First-principles data

Within optB88-vdW, the indium gallium aluminum antimonide InGa2AlSb4 in C2/m is found to have a theoretical E_gap of 0.00 eV.
the magnesium mercury zinc sulfide Mg2Hg3Zn3S8 in P3m1 was studied in DFT-LDA, where its reciprocal of the direction-averaged inverse hole effective mass equals 0.284 m_e.
Within GGA-PBEsol, Sc3K3TeSe5 in Cm is found to have a v_L (polycrystal) of 4.299 km/s, a transverse acoustic velocity v_T in polycrystalline form of 2.511 km/s and a Debye temperature derived from elastic moduli of 278.9 K.
Within r²SCAN, the cadmium sulfide CdS in R3m (+0.75% (0001) biaxial strain) is found to have an average volume per atom of 25.6 Å^3/atom. As measured, unstrained CdS (F-43m) has a volume of 24.81 Å³/atom (diffraction).
CdAg2GeSeTe3 in Cm was studied in OFR2 (remark: doubtful: it includes the strain energy of another functional's geometry), where its ΔH_f equals -0.19 eV/atom.
InPS3 in Immm was studied in GGA-PBEsol (remark: without LO-TO splitting), where its maximum zone-center phonon frequency (no LO-TO splitting) equals 625 cm^-1.
delta-Cr was studied in HSE, where its N(E) within ~0.4 eV of E_F equals 0.361 states/eV per atom.
Within GGA-PBEsol, BiAsO4 in Pbcn is found to have an average volume per atom of 13.1 Å^3/atom. As measured, BiAsO4 (P21/c) has a volume of 13.35 Å³/atom (diffraction).
Cu2GeS2Se in Imm2 (-1% (001) biaxial strain) was studied in GGA-PBEsol (remark: without LO-TO splitting), where its maximum zone-center phonon frequency (no LO-TO splitting) equals 383 cm^-1.
Within SevenNet-0 (machine-learned potential), Ti3ZrC2S2 in P3m1 is found to have a lowest zone-center optical phonon frequency (negative if imaginary) of 96.40 cm^-1.
CdMg3O2S2 in C2 was studied in DFT-LDA, where its mean electronic dielectric constant ε_∞ equals 4.596 and its isotropically averaged refractive index n(λ → ∞) equals 2.144.
Within OFR2, the Ir-Cu-Al compound IrCu4Al3 in P3m1 is found to have an average volume per atom of 13.2 Å^3/atom.